We ran r2SCAN meta-GGA on Sn3Zn2CuMg3 (space group P3m1, no. 156) and found that its bulk elastic modulus is 62 GPa.

When PrZrN2 (space group R-3m) is calculated with r2SCAN meta-GGA, the bulk elastic modulus is 198 GPa.

We ran r2SCAN meta-GGA on Ti5Si4 (space group P41212) and found that its bulk elastic modulus is 151 GPa.

When TiHf16Zn15O48 (space group P1, no. 1) is calculated with r2SCAN meta-GGA, the bulk elastic modulus is 198 GPa.

We ran r2SCAN meta-GGA on SnIr2Dy2 (space group P4/mbm, no. 127) and found that its bulk elastic modulus is 118 GPa.

When MgMnO3 (space group R-3) is calculated with r2SCAN+rVV10, the bulk elastic modulus is 189 GPa.

We ran r2SCAN meta-GGA on Tc3Si (space group Immm, no. 71) and found that its bulk elastic modulus is 300 GPa.

We ran r2SCAN+rVV10 on kyawthuite (BiSbO4) (space group C2/c) and found that its bulk elastic modulus is 111 GPa.

We ran r2SCAN meta-GGA on orthorhombic GaPrO3 and found that its bulk elastic modulus is 183 GPa.

We ran r2SCAN meta-GGA on CuSmP2 (space group I4/mmm, no. 139) and found that its bulk elastic modulus is 109 GPa.

When Al2SrSiO3N2 (space group P2_12_12_1, no. 19) is calculated with r2SCAN meta-GGA, the bulk elastic modulus is 126 GPa.

When Be2MgAs2 (space group P-3m1, no. 164) is calculated with r2SCAN+rVV10, the bulk elastic modulus is 83 GPa.

When GdHCl2 (space group P2_1/m, no. 11) is calculated with r2SCAN+rVV10, the bulk elastic modulus is 24 GPa.

We ran r2SCAN meta-GGA on RhLa3O6 (space group R-3, no. 148) and found that its bulk elastic modulus is 126 GPa.

When Sc3Cu (space group Pnma) is calculated with r2SCAN meta-GGA, the bulk elastic modulus is 64 GPa.

We ran r2SCAN meta-GGA on Ga2Sr2O5 (space group Pbca, no. 61) and found that its bulk elastic modulus is 71 GPa.

We ran r2SCAN+D4 on tetradymite-type Bi2Te2Se (space group R-3m) and found that its bulk elastic modulus is 27 GPa. In experiments on Bi2Te2Se (alloy, R-3m), the bulk modulus is 38.3 GPa (synchrotron powder diffraction).

When Co2NbSi (space group Fm-3m) is calculated with r2SCAN meta-GGA, the bulk elastic modulus is 225 GPa.

We ran r2SCAN+U on V2WO6 (space group P42/mnm) and found that its bulk elastic modulus is 226 GPa.

We ran r2SCAN meta-GGA on NaSr2Si3O9H (space group P-1, no. 2) and found that its bulk elastic modulus is 81 GPa.

We ran r2SCAN meta-GGA on B2 RhGd and found that its bulk elastic modulus is 109 GPa.

We ran r2SCAN meta-GGA on Fe12Mn17 (space group I-43m, no. 217) and found that its bulk elastic modulus is 95 GPa.

We ran r2SCAN meta-GGA on SnRhK (space group P4/nmm, no. 129) and found that its bulk elastic modulus is 25 GPa.

We ran r2SCAN+rVV10 on BiIn2Ca (space group P4/mmm, no. 123) and found that its bulk elastic modulus is 42 GPa.